At the HSE06+D3(BJ) level, HfTi₂S₆ [P-31m, #162] (fixed HfNb₂S₆ cell) shows a calculated Eg^dir of 1.470 eV. According to HSE06, ordered In₀.₂Ga₀.₈P₀.₈Sb₀.₂ [R3m, #160] (+2.25% [11-20]/[1-100] shear strain) has a calculated Eg^dir of 0.489 eV, an E_strained − E_unstrained of 1.797 meV/atom and a shear stress of 1.113 GPa. According to GLLB-SC, rock-salt CdS (+0.5% uniaxial strain parallel to [111]) has a calculated Eg^dir of 2.392 eV. Experimentally, unstrained CdS (P63mc) has a band gap of 2.42 eV. At the r²SCAN level, InNbO₄ [C2/m, #12] shows a calculated Eg^dir of 4.492 eV. According to DD-r2SCANH, YAlO3 [Pnma] (+2.4% uniaxial strain along [100]) has a calculated Eg^dir of 8.690 eV. At the PBEsol level, CaHfO₃ [C2/m, #12] shows a calculated Eg^dir of 3.725 eV. According to r2SCAN0, Mg₂MoO₅ [Cmcm, #63] has a calculated Eg^dir of 4.466 eV. At the HSE06 level, ordered CdBr₁.₅Cl₁.₅ [C2, #5] (P = 1 GPa) shows a calculated Eg^dir of 3.805 eV. According to HSE06, Al3BP2As2 [Pmm2] has a calculated Eg^dir of 1.467 eV. At the HSE06 level, Ge₃SeTe₂ [P3m1, #156] shows a calculated Eg^dir of 0.990 eV. At the r²SCAN level, Sr3TaN3 [Cmcm] shows a calculated Eg^dir of 1.478 eV. According to HSE06, KAg₂SbSe₄ [I-42m, #121] ((100) biaxial strain, ε = +0.5%) has a calculated Eg^dir of 1.846 eV, an E_strained − E_unstrained of 0.090 meV/atom and an avg. in-plane stress (+ = tension) of 0.113 GPa.